First-principles data

DFT-PBEsol run on Ga2CrTeO8 in Cmmm, -2.4% biaxial strain in the (001) plane finished: electronic density of states near the Fermi level (within about 0.4 eV) = 0.177 states/eV per atom, spin polarisation of the electronic states near the Fermi level = 86.84 %, highest spin magnetic moment among all atomic sites = 1.947 μB, mean in-plane stress σ_∥ (positive = tensile) = -9.262 GPa
DFT-r2SCAN run on Sr4In2Zn6Sn3Ge5 in Fmm2, +1.5% biaxial strain in the (001) plane finished: electronic density of states near the Fermi level (within about 0.4 eV) = 0.200 states/eV per atom, ΔE vs. the undeformed cell = 3.837 meV per atom, mean in-plane stress σ_∥ (positive = tensile) = 1.654 GPa
DFT (LDA) run on Ni3Pt5Si4 in I-42m, I-42m ordered phase, 42% dissimilar pairs finished: electronic density of states near the Fermi level (within about 0.4 eV) = 0.409 states/eV per atom
DFT-PBEsol run on Mn2PtNi9 in P4/mmm finished: electronic density of states near the Fermi level (within about 0.4 eV) = 1.351 states/eV per atom, spin polarisation of the electronic states near the Fermi level = -9.28 %, highest spin magnetic moment among all atomic sites = 3.112 μB
DFT (LDA) run on MgCr5S8 in F-43m finished: electronic density of states near the Fermi level (within about 0.4 eV) = 0.451 states/eV per atom, spin polarisation of the electronic states near the Fermi level = 44.69 %, highest spin magnetic moment among all atomic sites = 3.334 μB
DFT-PBEsol run on L10 CoPt in P4/mmm, spins 120° spiral finished: electronic density of states near the Fermi level (within about 0.4 eV) = 1.831 states/eV per atom, highest spin magnetic moment among all atomic sites = 1.471 μB [observed: CoPt (P4/mmm): ordered moment 1.7 μB (for Co, on a powder)]
DFT-r2SCAN run on ZrMn2Zn3 in P4/mmm finished: electronic density of states near the Fermi level (within about 0.4 eV) = 0.503 states/eV per atom, highest spin magnetic moment among all atomic sites = 3.896 μB
AM05 run on Nb3Si5C8 in P3m1 finished: electronic density of states near the Fermi level (within about 0.4 eV) = 0.350 states/eV per atom